First-principles data

r²SCAN predicts that HT-lithium cobalt oxide has an elastic shear modulus of 102 GPa and a modulus of elasticity of 254 GPa. When it is measured, the shear modulus is 80 GPa (pulse-echo ultrasound) and the Young's modulus is 191 GPa (nanoindentation).
r²SCAN predicts that SnGeS2 in P21/c, no. 14 (temperature: 600, carriers: electrons, doping: 19) has an n-type power factor anisotropy at 600 K (AMSET, best-axis peak over worst-axis value at the same doping) of 4.0, a peak n-type ZT at 600 K with an assumed lattice thermal conductivity of 0.94, a deformation potential Ξ of the conduction band of 4.3 eV and a high-frequency dielectric constant used as input to AMSET of 11.7.
r²SCAN gives HfGeBr4Cl2 in Cm, no. 8 a formation energy of -1.35 eV atom⁻¹.
r²SCAN predicts that Gd2Mn2Ni5Cu3 in Cmc21, no. 36 has a formation energy of -0.25 eV atom⁻¹.
GGA-PBEsol gives Hf4O in P-3m1, no. 164 a calculated energy gap of 0.00 eV.
r2SCAN+rVV10 gives NaGaGeAs2 (0001) in R3m, no. 160 (remark: may be polar) a surface energy of 0.57 J m⁻².
r²SCAN gives the (02-21) surface of Li2Ca2Cu3Zn12 in R-3m a surface energy of 1.14 J m⁻².
r²SCAN predicts that L10 CoNi in P4/mmm has a mean atomic volume of 10.6 Å3/atom.
r²SCAN predicts that MgCoB4 in Cmmm, no. 65 has a mean atomic volume of 8.4 Å3/atom.
GGA-PBEsol predicts that TiCoB in Cmcm, no. 63 has a formation energy of -0.63 eV atom⁻¹.
r2SCAN+rVV10 gives CdZnI4 (1 0 0) in I41cd, no. 110 a surface energy of 0.21 J m⁻².
r²SCAN predicts that alpha-magnesium hydride (temperature: 300) has a lattice contribution to the thermal conductivity at 300 K, maximized over direction (Boltzmann equation, r2SCAN functional) of 47.84 W m-1 K-1, an average lattice thermal conductivity κL at 300 K without isotope scattering (Boltzmann transport equation, r2SCAN) of 44.21 W m-1 K-1, a four-phonon scattering fraction for heat-carrying modes at 300 K from the Boltzmann transport equation with r2SCAN of 5.1 %, a phonon mean free path at 50% cumulative lattice thermal conductivity at 300 K (BTE, r2SCAN) of 39.7 nm, a BTE-calculated LTC along the a axis at 300 K using r2SCAN of 32.62 W m-1 K-1 and a κL along b at 300 K (r2SCAN, phonon BTE) of 32.62 W m-1 K-1.
Boltzmann equation in r2SCAN+U predicts that MgNiO2 in R-3m, no. 166 (temperature: 300) (remark: without scattering by spins) has an average lattice thermal conductivity at 300 K (r2SCAN+U) of 25.8 W m-1 K-1, a minimum over directions of the lattice thermal conductivity κl at 300 K from Boltzmann transport using r2SCAN with a Hubbard U correction of 22.71 W m-1 K-1 and a ratio of maximum to minimum directional lattice thermal conductivity at 300 K from the Boltzmann transport equation with r2SCAN+U of 1.21.
linear response in r2SCAN predicts that LiPd3H4 in Pbam has an electron-phonon coupling parameter λel-ph of 0.42.
phonons at Γ and the response to a field (r2SCAN) predicts that Ag2ZnSiTe4 in I-42m, no. 121 (temperature: 600, bands: hse06, carriers: electrons, doping: 19) has a static dielectric constant εs (AMSET input) of 12.2 and an effective polar phonon energy of 21 meV.
strained cells' stresses (r2SCAN) predicts that Ca3Zn3Sb4 in I-43d, no. 220 (temperature: 300, bands: hse06, carriers: electrons, doping: 19) has an input longitudinal modulus for the AMSET calculation of 93 GPa.
r²SCAN gives Cs4BaSr3Sb3AsO12 in P3 a BTE-calculated LTC along the a axis at 300 K using r2SCAN of 1.41 W m-1 K-1, a κL along b at 300 K (r2SCAN, phonon BTE) of 1.41 W m-1 K-1, a κph ∥ c (300 K, BTE, r2SCAN) of 0.52 W m-1 K-1, a phonon mean free path at 50% cumulative lattice thermal conductivity at 300 K (BTE, r2SCAN) of 21.3 nm, an average lattice thermal conductivity κL at 300 K without isotope scattering (Boltzmann transport equation, r2SCAN) of 1.12 W m-1 K-1 and a four-phonon scattering fraction for heat-carrying modes at 300 K from the Boltzmann transport equation with r2SCAN of 9.8 %.
r²SCAN gives Ta2OsC3 in P-62m, no. 189 a D_calc of 13.99 g/cm^3, a formation energy ΔEcp relative to the most competing phases of 376 meV per atom, an atomisation energy per atom of 7.90 eV atom⁻¹ and a N(EF) of 0.16 per eV per atom.
r2SCAN+rVV10 predicts that Ba4PdP2 in I-42d, no. 122 (temperature: 300) has a lattice contribution to the thermal conductivity at 300 K, maximized over direction (Boltzmann equation, r2SCAN functional) of 1.40 W m-1 K-1, an average lattice thermal conductivity κL at 300 K without isotope scattering (Boltzmann transport equation, r2SCAN) of 1.27 W m-1 K-1, a four-phonon scattering fraction for heat-carrying modes at 300 K from the Boltzmann transport equation with r2SCAN of 9.1 %, a phonon mean free path at 50% cumulative lattice thermal conductivity at 300 K (BTE, r2SCAN) of 24.2 nm, a BTE-calculated LTC along the a axis at 300 K using r2SCAN of 1.20 W m-1 K-1 and a κL along b at 300 K (r2SCAN, phonon BTE) of 1.20 W m-1 K-1.
r²SCAN predicts that Cu3Ge18O32 in Pm, no. 6 (wavelength: 555, thickness: 200) has a lowest plasma energy ħω_p over all polarisations of 0.22 eV, an intermediate-to-maximum principal plasma frequency ratio of 0.61, a reflectance at 555 nm of 16 %, a quasi-static Q_LSPR (−ε1/ε2) at 555 nm of 0.00, a L* of 47 and a redness (a*) of 7.
r2SCAN+U predicts that NiSeO4 (nickel selenate) in Cmcm, no. 63 has a total magnetic moment per atom of 0.00 μB per atom.
r2SCAN+rVV10 predicts that CsGaTe2 in C2/c, no. 15 has a pressure dependence of the mean index of refraction d⟨n⟩/dP of 113.38 10⁻³ per GPa, a highest photoelastic stress coefficient of 80.18 per TPa, a max. AOFM for longitudinal acoustic waves of 552.40 10⁻¹⁵ s³/kg and a max. Brillouin FOM (n⁷p²/ρv) of 3005.9 10⁻⁹ m² s/kg.
LDA gives monoclinic tricobalt tetraselenide a bulk modulus K of 130 GPa.
r2SCAN+rVV10 gives MoO2F2 in Fmm2 a total magnetic moment per atom of 0.00 μB per atom.
r²SCAN predicts that the (110) surface of Cu7Ag in Pmmm has a surface energy of 1.40 J m⁻².
AMSET without the carriers' screening of phonons (r2SCAN's bands fitted to HSE06's, with spin-orbit coupling) gives Ag2HgSiTe4 in Pc, no. 7 (temperature: 600, bands: hse06, carriers: electrons, doping: 19) an AMSET-predicted Seebeck coefficient α at 600 K for 10¹⁹ cm⁻³ electron doping of -127 μV/K, a (S²σ)_max (n-type, T = 600 K, AMSET) of 4.6 μW/(cm K²), an n-type PF_max at 600 K (AMSET, best axis) of 5.0 μW/(cm K²), an n-type power factor anisotropy at 600 K (AMSET, best-axis peak over worst-axis value at the same doping) of 1.2 and a peak n-type ZT at 600 K with an assumed lattice thermal conductivity of 0.23.
r²SCAN predicts that MgBeGe2As4 in I-4 has a formation energy of -0.26 eV atom⁻¹.
r2SCAN+U predicts that AlCrV2O8 in P-1 has a FM stabilisation energy against the most favourable competing order of -1 meV per magnetic atom.
r2SCAN+rVV10 predicts that NdHf3S6 in Cmcm, no. 63 has a mean atomic volume of 22.4 Å3/atom.
r²SCAN predicts that Re3Os4Pt in P-6m2, no. 187 has a mean atomic volume of 14.3 Å3/atom.
derived from HSE06 and from r2SCAN's bands fitted to HSE06's (with spin-orbit coupling) predicts that Ge3O3N2 in Cmc21, no. 36 (temperature: 300, bands: hse06, carriers: electrons, doping: 19) has a calculated band gap including spin-orbit coupling of 4.28 eV.
r²SCAN gives TaNbO5 in Cc a total magnetic moment per atom of 0.00 μB per atom.